Calculated properties

Within r2SCAN meta-GGA, Y5Pd2Tl (P4/mmm) is found to have a volume of 25.8 Å3/atom.

Within r2SCAN meta-GGA, Ca3Pt2 (R-3) is found to have a volume of 25.0 Å3/atom.

La2AlSi2 (Cmcm) was studied in r2SCAN meta-GGA, where its volume equals 24.4 Å3/atom.

BeZnPoTe (Pmn21) was studied in r2SCAN+rVV10, where its volume equals 26.4 Å3/atom.

CaPd2In (Fm-3m) was studied in DFT (PBE), where its volume equals 19.6 Å3/atom.

Within r2SCAN meta-GGA, Sr2Pd2Tl (Immm) is found to have a volume of 26.0 Å3/atom.

Within r2SCAN+rVV10, Na4Li2SnO5 (I4mm) is found to have a volume of 11.3 Å3/atom.

Within r2SCAN meta-GGA, BaPdH2 (P4/mmm) is found to have a volume of 15.4 Å3/atom.

ZnIn2S4 (P21/m) was studied in r2SCAN+rVV10, where its volume equals 22.9 Å3/atom. As measured, ZnIn2S4 (R3m) has a volume of 22.90 Å³/atom (diffraction).

Within r2SCAN+rVV10, cassiterite (SnO2) is found to have a volume of 12.0 Å3/atom. Experimentally, it has a volume of 11.92 Å³/atom (diffraction).

K2CuVSe4 (Fddd) was studied in r2SCAN+rVV10, where its volume equals 26.7 Å3/atom. In experiments on it, the volume is 27.39 Å³/atom (293 K, diffraction).

AcPt2Pb (Imma) was studied in r2SCAN+rVV10, where its volume equals 24.8 Å3/atom.